| compound | space group | system | functional | calculated E_g [eV] | observed |
|---|---|---|---|---|---|
| trigonal CGeSiTi | P3m1, #156 | (11-20) slab, t_film = 3.6 Å | PBE | 0.25 | - |
| cubic NiTi₂ | Fm-3m, #225 | - | AM05 | 0.00 | - |
| orthorhombic CdIn₂Se₄ | Aem2, #39 | - | HSE06@PBE | 1.49 | CdIn2Se4 (P-42m): band gap = 1.55 eV (photocurrent spectral response in a photoelectrochemical cell) |
| Ni2GeSi | Pmm2 | (110) surface, 9.1 Å film | PW91 | 0.00 | - |
| ScNbN2O | Cmmm | - | HSEsol | 2.12 | - |
| orthorhombic ordered Sn₀.₅Si₀.₅O₂ | Cmmm, #65 | - | HSE06 | 4.07 | - |
| zinc-blende CdTe | F-43m, #216 | (110) slab, t_film = 11.5 Å | HSE06@PBE | 2.01 | bulk CdTe (F-43m): band gap = 1.56 eV (bulk) |
| CuPt-ordered GaP₀.₅As₀.₅ | - | (11-20) slab, t_film = 8.0 Å | HSE06@PBE | 1.81 | bulk GaP0.5As0.5 (alloy, F-43m): band gap = 2.0 eV (300 K) |
| 4H-Ag | P63/mmc | (0001) surface, 7.1 Å film | LDA (VWN) | 0.00 | bulk Ag (phase not stated): band gap = 0 eV (a metal, no gap) |
| wolframite-type O₄ScTa | - | - | RPBE | 3.97 | - |
| triclinic HfO₁₂Si₃Ti₂ | P1, #1 | - | PBEsol | 4.15 | - |
| orthorhombic GePbSSe | Pmn2₁, #31 | (110) slab, t_film = 7.6 Å | HSE06@PBE | 1.05 | - |
| monoclinic ClF₄Ge₄N | Cm, #8 | - | HSE06@PBE | 3.56 | - |
| GeCrTe3 | R-3 | sheet, 1 layer | LDA | 0.29 | bulk GeCrTe3 (R-3): band gap = 0.6 eV (indirect, approximate) |
| tetragonal AgCuIn₄ | I422, #97 | (100) slab, t_film = 6.8 Å | PBE+D3(BJ) | 0.00 | - |
| Ni2GaBi | Pmn21 | (100) surface, 6.1 Å film | LDA | 0.00 | - |